Calculated properties

Li3Be3As2P (P4/nmm), temperature: 300
functional: DFT (r2SCAN)
lattice thermal conductivity along [001] at 300 K obtained by solving the BTE with r2SCAN force constants: 2.13 W m-1 K-1

HfCl2 (P6_3/mmc), temperature: 300
functional: r²SCAN+rVV10
lattice thermal conductivity along [001] at 300 K obtained by solving the BTE with r2SCAN force constants: 1.17 W m-1 K-1
isotope effect P = κ_pure/κ_nat − 1 on the lattice thermal conductivity at 300 K in vdW-corrected r2SCAN: 9.7 %

Nd2PdPtO5 (P41), temperature: 300
functional: DFT (r2SCAN)
lattice thermal conductivity along [001] at 300 K obtained by solving the BTE with r2SCAN force constants: 6.67 W m-1 K-1

InGa4N5 (I-4), temperature: 300
functional: DFT (r2SCAN)
lattice thermal conductivity along [001] at 300 K obtained by solving the BTE with r2SCAN force constants: 79.43 W m-1 K-1
measured: InGa4N5 (alloy, P63mc): thermal conductivity 4.7 W/(m K) (film, doped, 125 nm, along c, 295 K, time-domain thermoreflectance)

LaTaO4 (P2_1/c), temperature: 300
functional: DFT (r2SCAN)
lattice thermal conductivity along [001] at 300 K obtained by solving the BTE with r2SCAN force constants: 1.44 W m-1 K-1

Zn2AuGaTe4 (I-42m), temperature: 300
functional: DFT (r2SCAN)
lattice thermal conductivity along [001] at 300 K obtained by solving the BTE with r2SCAN force constants: 1.31 W m-1 K-1

Cd3Zn13O16 (Pmm2), temperature: 300
functional: DFT (r2SCAN)
lattice thermal conductivity along [001] at 300 K obtained by solving the BTE with r2SCAN force constants: 4.49 W m-1 K-1